DFT-HSE06 run on CoPtNiSi3 in R3m, (11-20) surface, 3.7 Å film (remark: doubtful: it includes the strain energy of another functional's geometry) finished: γ_surf = 1.55 J/m²
DFT-r2SCAN run on Sc₂Sr₃O₅Te in P4/mmm, P_O defect (4-fold site), 20% P doping finished: ⟨dNN⟩ (dopant site, 2-fold coordination) = 2.642 angstrom, atomic volume change ΔΩ/Ω0 = 25.54 %
DFT-r2SCAN run on TcNa₂I₆ in R3̄, sheet, thickness 1 layer (remark: doubtful: it includes the strain energy of another functional's geometry) finished: E_form = -0.76 eV/atom
DFT-HSE06 run on RuB2 in Pmmn finished: θD^el = 800.2 K [experimental value: Debye temperature 701 K (orthorhombic, ceramic, calorimetric, heat capacity)]
DFT-HSE06 run on SiO₂ (silica) in P6₃22, Au_Si defect, 1 out of 12 finished: a-axis length = 5.058 angstrom, unit-cell parameter c = 8.752 angstrom, ⟨dNN⟩ (dopant site, 4-fold coordination) = 1.997 angstrom, atomic volume change ΔΩ/Ω0 = 1.472 %
DFT-HSE06 run on Nb5Te4 in I4/m, B substituting for Te, 1 in 12 finished: energy of substitution = 1.29 eV
DFT-HSE06 run on ZnNiLa₂O₆ in C2/m, Hᵢ× defect, 40-atom supercell, elemental reference states (remark: doubtful: it includes the strain energy of another functional's geometry) finished: formation energy = -0.42 eV
TM run on Cr₅V in Cmmm (remark: doubtful: it includes the strain energy of another functional's geometry) finished: E_form = -0.01 eV/atom